DFT results

compound & symmetry & system & lab value & method & result \\
\hline
monoclinic MoReC$_{2}$Se$_{2}$ & P2/m & - & - & LDA & volume 14.9 Å³ per atom \\
monoclinic Ag$_{2}$NiSiO$_{4}$ & Pc & - & - & r2SCAN & largest spin moment on one atom 1.680 μB \\
full-Heusler MnCo$_{2}$Ge & - & - & saturation moment per atom = 1.27 μB (low temperature compared to Tc, SQUID magnetometry) & PBE & magnetic moment 1.25 μB per atom \\
tetragonal lead dibromide (PbBr$_{2}$) & P4$_{2}$/mnm & - & - & r2SCAN & hole mass (harmonic mean over directions) 1.110 m_e \\
NbMoN2 & P-3m1 & at 5 GPa & - & r2SCAN & density of states within about 0.2 eV of the Fermi level 0.386 states/eV per atom; mean Fermi velocity 6.219 10⁵ m/s \\
orthorhombic W$_{2}$GeSiO$_{8}$ & Imm2 & - & - & r2SCAN & formation energy -2.05 eV per atom \\
InGaAsSb & P3m1 & - & - & PET-OMAD-S (machine-learned potential) & shear modulus (Hill average) 21.32 GPa; Young's modulus (Hill average) 55.72 GPa; elastic constant C11 75.08 GPa; elastic constant C12 33.53 GPa; elastic constant C13 29.45 GPa; elastic constant C33 100.4 GPa \\
trigonal ordered Mg$_{0.25}$Zn$_{0.75}$O & P3m1 & - & - & SevenNet-l3i5 (machine-learned potential) & formation energy -1.74 eV per atom \\
β-tin(II) selenide & Cmcm & - & SnSe (orthorhombic (GeS-type, Pnma)): smallest direct gap = 1.07 eV (single crystal, 20 K, photoreflectance) & LDA & theoretical smallest direct gap 0.227 eV \\
Sn4GeS5Se5 & P3m1 & -3% uniaxial strain along [11-20] & - & PET-OMat-S+D3(BJ) (machine-learned potential) & volume 23.2 Å³ per atom \\
tetragonal YSi$_{2}$NbO$_{8}$ & I-4m2 & - & - & PBE & elastic Debye temperature 663.3 K \\
hexagonal HfW$_{3}$C$_{2}$ & P6$_{3}$/mmc & biaxially strained by -1% in the (0001) plane & - & WC & density of states within about 0.4 eV of the Fermi level 0.698 states/eV per atom; energy relative to the unstrained cell 3.615 meV/atom; mean in-plane stress, positive in tension -4.446 GPa \\
MgZn4Se3Te2 & R3m & - & - & PET-OMat-S (machine-learned potential) & lowest optical phonon at the zone centre (negative if imaginary) 27.28 cm⁻¹ \\
monoclinic SiSeCl$_{2}$ & C2/m & - & - & rev-vdW-DF2 & mean distance from the Cl site to its first shell of neighbours 2.238 Å \\
orthorhombic TaNb$_{2}$N$_{3}$ & Immm & - & - & PBEsol & volume 10.7 Å³ per atom \\
tetragonal Cd$_{2}$InAsO$_{2}$ & I4/mmm & - & - & PBEsol & volume 17.6 Å³ per atom \\